Computed values

Q: What does PBE give for Eu₂NbMoN₄ [Pmma]?
A: The magnetization M is 1.63 μB/atom.

Task: estimate the r2SCAN+U result for Cr₂O₃F [Amm2].
Answer: shear modulus 99 GPa and E-modulus 256 GPa

Task: estimate the r²SCAN result for Rb₂BaMo₂O₈ [R3̄m].
Answer: calculated density 4.41 g/cm³, signed distance to the hull of all other phases (positive above) -7 meV per atom and cohesive energy (E_coh) 5.39 eV per atom

Task: estimate the r2SCAN+U+rVV10 result for CuFeCl₄ [P4̄2c].
Answer: calculated density 3.08 g/cm³ and signed distance to the hull of all other phases (positive above) 71 meV per atom

Q: What does HSE06 give for Sr₃ZnS₄ [R3m]?
A: The theoretical band-gap energy is 2.20 eV.

Task: estimate the r²SCAN result for PdBe₂ [Fm3̄m].
Answer: magnetization M 0.00 μB/atom

Task: estimate the r2SCAN+U result for FeVO₄ [Pnma].
Answer: calculated density 3.94 g/cm³
When FeVO4 (P-1) is measured, the density is 3.68 g/cm³.

Task: estimate the HSE06 result for SrY₂PdO₅ [P4/mbm].
Answer: theoretical band-gap energy 4.06 eV

Q: What does r2SCAN+rVV10 give for KSbSe2 [Pm]?
A: The formation energy from the elements is -0.76 eV per atom.

Q: What does r²SCAN give for Li₂ZnO₂ [P3₂21]?
A: The formation energy from the elements is -1.80 eV per atom.

Q: What does r²SCAN give for Mn₄Co₄BP₃ [Pm]?
A: The largest site-resolved magnetic moment is 3.29 Bohr magnetons, the saturation magnetization is 1.25 T, the abs((N_↑ − N_↓)/(N_↑ + N_↓)) at EF is 45 % and the energy gain of the FM state over the most stable alternative spin configuration is 16 meV per magnetic atom.

Task: estimate the r²SCAN result for paraelectric hexagonal YMnO₃.
Answer: theoretical direct band gap 1.04 eV
When YMnO3 (hexagonal, P63cm) is measured, the optical gap is 1.28 eV (single crystal, 298 K, absorption edge).

Task: estimate the r2SCAN+U+rVV10 result for MnNbBr₆ [R3] (remark: the magnetic order is undecided).
Answer: magnetization M 0.75 μB/atom

Q: What does r2SCAN+U give for Li₅V₃O₈ [P2/m]?
A: The magnetization M is 0.00 μB/atom.

Q: What does rev-vdW-DF2 give for vacancy-ordered double perovskite Cs₂PtI₆?
A: The magnetization M is 0.00 μB/atom.

Task: estimate the r²SCAN result for Pb₂Ti₄O₉F₂ [C2/m].
Answer: calculated density 6.18 g/cm³, signed distance to the hull of all other phases (positive above) -4 meV per atom and cohesive energy (E_coh) 6.01 eV per atom

Q: What does r2SCAN+U give for K2VO3 [Cmcm]?
A: The V/N is 15.4 A^3/atom.

Q: What does r2SCAN+rVV10 give for K₃BP₂ [R3̄m]?
A: The V/N is 28.1 A^3/atom.
In experiments on K3BP2 (C2/c), the volume is 29.20 Å³/atom (diffraction).

Task: estimate the r2SCAN+rVV10 result for CsSn₂Br₅ [I4/mcm].
Answer: Sn-s weight at the VB edge 24 %

Task: estimate the r2SCAN+rVV10 result for V₄Se₉Br₄ [P4/nmm].
Answer: calculated density 4.47 g/cm³, signed distance to the hull of all other phases (positive above) 4 meV per atom and cohesive energy (E_coh) 3.70 eV per atom

Task: estimate the PBEsol result for LuOs₂Si₂ [I4/mmm].
Answer: calculated density 12.65 g/cm³ and D(EF) 0.54 per eV per atom

Task: estimate the r²SCAN result for Cs₂CrO₄ [C2/m].
Answer: V/N 21.6 A^3/atom
Experimentally, Cs2CrO4 (Pnma) has a volume of 20.71 Å³/atom (diffraction).

Task: estimate the r²SCAN result for Fe₂CoN [C222₁].
Answer: largest site-resolved magnetic moment 2.58 Bohr magnetons, saturation magnetization 0.00 T, abs((N_↑ − N_↓)/(N_↑ + N_↓)) at EF 0.0 % and energy gain of the FM state over the most stable alternative spin configuration -33 meV per magnetic atom

Task: estimate the r²SCAN result for TlCrS₂ [R3m].
Answer: calculated density 6.61 g/cm³, signed distance to the hull of all other phases (positive above) 244 meV per atom, cohesive energy (E_coh) 3.48 eV per atom and D(EF) 0.33 per eV per atom